Simulation summary

PbAg2GeO4 (space group #23), pressurized to 16 GPa | r2SCAN | volume per atom 13 Å3/atom
BaZn2Si (space group #63) | PBEsol | polycrystalline transverse sound velocity 2.290 km s⁻¹ | elastic-constant Debye temperature T_D 270.4 K
Ti3V2N4 (space group C2/m), at 8 GPa | r2SCAN | longest V–X distance (X = first-shell neighbor) 2.075 Å | volume change -2.854 %
CaMgGa2Al (space group I-4m2) | optPBE-vdW | formation enthalpy -0.4 eV/atom
Mo2IrO6 (space group #164), pressurized to 5 GPa | r2SCAN (remark: not the ground state) | DOS near E_F (about ±0.2 eV) 0.163 states/eV per atom | spin polarization P close to the Fermi level -12.68 % | maximum local spin moment 1.395 μB
Zr2TiS3Se3 (space group R3) | rev-vdW-DF2 | volume per atom 23 Å3/atom
KSrCO3F (space group #187), -3% isotropic strain within the (0001) plane | HSE06@PBE | calculated E_g (direct) 6.092 eV [measured: unstrained KSrCO3F (P-6m2): optical gap 6.36 eV (single crystal, UV transmission cut-off wavelength)]
ilmenite-type ZnGeO3, -0.75% isotropic strain within the (11-20) plane | PBEsol | median of the optical transition energies 9.427 eV | total energy per atom referenced to zero strain 1.262 meV/atom | average in-plane stress (tensile positive) -2.437 GPa
Li5HF4 (space group #12) | PBEsol | formation enthalpy -2.5 eV/atom
Cu5HF4 (space group #166) | PET-MAD-S 1.6 (machine-learned potential) | formation enthalpy -0.8 eV/atom
Fe3PtNi2 (space group #156) | r2SCAN | DOS near E_F (about ±0.2 eV) 0.992 states/eV per atom | spin polarization P close to the Fermi level -70.49 % | maximum local spin moment 3.008 μB | orbital moment of the most magnetic element 0.051 μB
AgPbSBr (space group #129) | rVV10 | volume per atom 35 Å3/atom
CrFe2Ni5 (space group #139) | rev-vdW-DF2 (remark: doubtful: it includes the strain energy of another functional's geometry) | formation enthalpy 0.0 eV/atom
Cd7MgS6Se2 (space group P3m1) | HSEsol | calculated bandgap 1.7 eV
NaLiZnO2 (space group #156) | vdW-DF | electron effective mass 0.29 mₑ
A15 V3Pd (space group #223), +1% [111] uniaxial strain | r²SCAN+D3(BJ)+SOC | calculated bandgap 0.0 eV [measured: unstrained V3Pd (A15, Pm-3n): band gap 0 eV (a metal, no gap)]